First-principles data

| compound | space group | case | theory | remark | result | measured |
|---|---|---|---|---|---|---|
| BaPbI | R-3m | +3% uniaxial strain along [11-20] | rVV10 | - | cell volume per atom 44.3 Å³/atom | - |
| Cs₂KRbS₂ | P-4m2 | - | MACE-MPA-0 (machine-learned potential) | without LO-TO splitting | highest optical phonon frequency at Γ 147 cm^-1 | - |
| SrPb₅Te₆ | C2/m | - | PET-OMat-S (machine-learned potential) | - | bulk modulus B 38 GPa | - |
| TiRuNi₂ | P4/mmm | - | r²SCAN | - | length of lattice vector a 3.616 Å; c 3.760 Å; theoretical density 8.997 g/cc; mean NN distance 2.557 Å | - |
| ordered W₀.₇₅Mo₀.₂₅ | Cmcm | - | PBEsol+DMFT | - | computed E_g 0.00 eV | - |
| K₄Pb₂Bi₃Sb | Cm | - | vdW-DF2 | - | cell volume per atom 46.7 Å³/atom | - |
| Ni2CuZn5 | I4/mmm | - | SG4 | - | cell volume per atom 12.2 Å³/atom | - |
| AgCd₂GaTe₄ | Pmn2₁ | - | r²SCAN | without LO-TO splitting | highest optical phonon frequency at Γ 202 cm^-1 | - |
| strontium carbonate (SrCO₃) | R3m | -1.5% uniaxial strain along [0001] | r²SCAN | - | cell volume per atom 12.7 Å³/atom | unstrained SrCO3 (Pnma): volume 12.95 Å³/atom (diffraction) |
| HfSnS₄ | P3m1 | +4.5% uniaxial strain along [1-100], other dimensions held | PET-OMat-S+D3(BJ) (machine-learned potential) | - | lowest optical-branch frequency at the BZ center (negative for an imaginary mode) 15.57 cm^-1 | - |
| TiSnPtS₆ | P3m1 | - | rVV10 | - | cell volume per atom 21.0 Å³/atom | - |
| LuScZnIn | I4/mmm | - | GGA-PBEsol | - | cell volume per atom 20.9 Å³/atom | - |
| Tl₂ZrF₆ | P-3m1 | - | LDA | - | computed E_g 4.71 eV | - |
| chromium diarsenide (CrAs₂) | P-6m2 | - | GGA-PBEsol | - | cell volume per atom 16.7 Å³/atom | - |
| La₃SbBi₂ | P-3m1 | - | r²SCAN | - | N(E) within ~0.2 eV of E_F 0.079 states/eV per atom | - |
| Ir₂RhZn | I-4m2 | - | LDA | - | computed E_g 0.00 eV | - |
| MgZn₅O₆ | P-3m1 | at 12 GPa | rigid-ion Morse (force field) | - | cell volume per atom 8.6 Å³/atom | - |
| calcium tungstate (CaWO₄) | P2/c | +0.8% biaxial strain in the (100) plane | r²SCAN | - | largest O–ligand distance in the first coordination shell 2.382 Å; lattice strain Δd/d_0 of the (100) planes -0.594 % | - |
| α-silver gallium oxide | R-3m | -1% uniaxial strain along [0001] | PET-MAD-S 1.6 (machine-learned potential) | - | isotropic average of the lattice thermal conductivity tensor at 300 K 23.14 W/mK; 300 K lattice thermal conductivity (LTC) transverse to the c axis 20.67 W/mK; c-axis κ_lat at 300 K 28.09 W/mK; lattice thermal conductivity (κ_xx + κ_yy + κ_zz)/3 at 300 K with one isotope per element 23.44 W/mK | - |
| copper germanium selenide (Cu₂GeSe₃) | Cmc2₁ | - | r²SCAN | - | ΔH_f -0.28 eV atom⁻¹ | Cu2GeSe3 (Cc): formation enthalpy -173.9 kJ/mol (powder, 298 K, EMF with a solid Cu+ electrolyte) |
| VNbCSn | P-3m1 | - | PBEsol+DMFT | - | largest screened d-shell local moment in the paramagnetic phase 0.188 Bohr magnetons; max. d-shell μ_inst 1.819 Bohr magnetons; effective mass enhancement 1.180 | - |
| Fe₃Ni₃Zn₂C₂ | Fmmm | - | WC | doubtful: it includes the strain energy of another functional's geometry | mixing energy relative to Fe₃ZnC and Ni₃ZnC in the Pm-3m structure 6.813 meV/atom | - |
| In4AlP3As2 | R3m | - | r²SCAN | - | ΔH_f -0.42 eV atom⁻¹ | - |
| TaTi₄CN₄ | P3m1 | - | r²SCAN | - | cell volume per atom 10.2 Å³/atom | - |